DFT results

compound & symmetry & system & method & remark & result & experimental value \\
\hline
wurtzite gallium monophosphide & - & - & PBE & - & isotropic shear modulus μ (Hill approximation) 50.55 GPa; Young's modulus E in the Hill approximation 124.0 GPa; elastic constant C$_{11}$ 149.3 GPa; elastic constant C$_{12}$ 45.86 GPa; elastic constant C$_{13}$ 29.40 GPa & GaP (F-43m): shear modulus = 55.3 GPa (isotropic average of measured elastic constants), Young's modulus = 140 GPa \\
InGaAl2O6 & R3, #146 & -1.5% uniaxial strain along [11-20] & LDA & doubtful & directional harmonic mean hole mass ⟨1/m$_{h}$*⟩⁻¹ 1.586 m_0 & - \\
Ge$_{3}$Hf$_{3}$N$_{8}$ & #5 & - & PET-OMat-S (machine-learned potential) & without LO-TO splitting & highest Γ-point phonon frequency 831 1/cm & - \\
Pb$_{2}$AsTaO$_{6}$ & #38 & +2% uniaxial strain along [001], other dimensions held & revPBE & - & calculated VBM–CBM gap 1.1 eV & - \\
Sb2Se3 & Pnma & - & PBE+D3(BJ) & - & mean atomic volume 26 Å³/atom & volume = 26.92 Å³/atom (diffraction) \\
rhombohedral divanadium trioxide & - & +2.4% uniaxial strain along [0001] & PBEsol & - & unit-cell edge length a 4.731 angstrom; length of lattice vector c 14.57 angstrom; volumetric mass density 5.287 g/cm³; average nearest-neighbor distance 1.955 angstrom; min. O–1NN distance 1.955 angstrom; longest O bond length in the first coordination shell 2.015 angstrom & unstrained V2O3 (D5_1 type (corundum), R-3c): a = 4.94, c = 13.95 Å; unstrained V2O3 (corundum, R-3c): density = 4.87 g/cm³ (given as specific gravity) \\
FeCo$_{2}$Pd & #10 & - & SevenNet-l3i5 (machine-learned potential) & - & formation energy per atom 0.1 eV/atom & - \\
Mo$_{2}$Co & #225 & at 2.5 GPa & MACE-MPA-0 (machine-learned potential) & not the ground state & mean atomic volume 15 Å³/atom & - \\
PbSnNb$_{2}$O$_{6}$ & #123 & +2.4% biaxial strain in the (100) plane, other dimensions held & PBE & - & near-Fermi-level density of states (DOS, window half-width ≈ 0.2 eV) 0.433 states/eV per atom & - \\
HfZr$_{2}$S$_{6}$ & #164 & - & MACE-MPA-0 (machine-learned potential) & - & lowest zone-centre optic mode frequency (negative when imaginary) 42.30 1/cm & - \\
Ca2HfZrO6 & P4/mmm & - & PBE & - & mean atomic volume 14 Å³/atom & - \\
Ti$_{6}$GaBSb & #174 & at 12 GPa & PBE & - & ΔV/V$_{0}$ -7.646 % & - \\
Si$_{2}$CO$_{6}$ & #21 & - & r2SCAN+rVV10 & doubtful & directional harmonic mean hole mass ⟨1/m$_{h}$*⟩⁻¹ 2.401 m_0 & - \\
BaSrZr2O6 & Amm2 & -2.4% uniaxial strain along [001] & r2SCAN & - & directional harmonic mean hole mass ⟨1/m$_{h}$*⟩⁻¹ 1.287 m_0; energy difference ΔE with respect to the unstrained lattice 6.005 meV atom⁻¹; σ$_{uniaxial}$ (tensile > 0) -5.629 GPa & - \\
ordered Mg$_{0.75}$Zn$_{0.25}$O & #187 & - & MACE-MPA-0 (machine-learned potential) & - & mean atomic volume 11 Å³/atom & - \\
spinel cadmium thioindate & - & - & PBE & - & unit-cell edge length a 11.02 angstrom; volumetric mass density 4.667 g/cm³; average nearest-neighbor distance 2.595 angstrom & a = 10.82 Å, density = 4.85 g/cm³ (cadmoindite) \\
As$_{4}$P$_{3}$Cl$_{3}$ & #7 & +1.5% biaxial strain in the (001) plane & PBE+D3(BJ) & - & directional harmonic mean hole mass ⟨1/m$_{h}$*⟩⁻¹ 1.658 m_0 & - \\
diantimony trisulfide & #166 & -0.5% biaxial strain in the (0001) plane & r2SCAN0+D4 & doubtful: it includes the strain energy of another functional's geometry & energy difference ΔE with respect to the unstrained lattice -0.263 meV atom⁻¹ & - \\
MgTiO3 & P4mm & - & PBE+D3(BJ) & - & formation energy per atom -2.8 eV/atom & MgTiO3 (geikelite, R-3): formation enthalpy = -1572.8 kJ/mol (298.15 K) \\
ScBAlN$_{3}$ & #156 & - & PBE & doubtful & electron band mass 2.30 m_0 & - \\
Sn$_{2}$Ge$_{2}$SSe$_{3}$ & #6 & - & r2SCAN+rVV10 & - & min. Se–1NN distance 2.523 angstrom; longest Se bond length in the first coordination shell 2.806 angstrom & - \\
ZrTiV$_{2}$Si$_{4}$ & #47 & - & PBE & doubtful: it includes the strain energy of another functional's geometry & formation energy per atom -0.4 eV/atom & - \\
Cu$_{2}$NF & #115 & +2.4% uniaxial strain along [110] & SevenNet-0 (machine-learned potential) & - & energy difference ΔE with respect to the unstrained lattice -0.059 meV atom⁻¹; σ$_{uniaxial}$ (tensile > 0) -0.088 GPa & - \\
NaCuS & #129 & - & PET-OMat-S (machine-learned potential) & - & formation energy per atom -0.6 eV/atom & - \\
CrAlBr$_{6}$ & - & sheet, on the lattice of CrFeBr6 & HSE06 & - & calculated VBM–CBM gap 3.3 eV & - \\
WSSe & #164 & - & MACE-MPA-0+D3(BJ) (machine-learned potential) & - & mean atomic volume 19 Å³/atom & - \\
TaPtTe4 & P2/m & - & PBE+D3(BJ) & - & formation energy per atom -0.2 eV/atom & - \\
ordered Sn$_{0.125}$Si$_{0.875}$C & #156 & - & GFN1-xTB (tight binding) & - & calculated VBM–CBM gap 1.9 eV & - \\
ordered CoGe$_{0.25}$Si$_{0.75}$ & #6 & at 16 GPa & PBE & - & mean atomic volume 11 Å³/atom & - \\
ScCd$_{2}$NbO$_{6}$ & #123 & on the lattice of ScCd2VO6 & PBEsol & - & average nearest-neighbor distance 2.045 angstrom; mean Nb-site bond distance (CN = 6) 1.928 angstrom & - \\
KLiBi$_{2}$O$_{6}$ & #155 & -1% uniaxial strain along [1-100] & PBEsol & - & average lateral strain 0.266 % & - \\
InAlBi2 & P-4m2 & +1.6% biaxial strain in the (001) plane & rSCAN & - & energy difference ΔE with respect to the unstrained lattice 3.014 meV atom⁻¹; half-trace of the in-plane stress tensor (compression negative) 0.866 GPa & - \\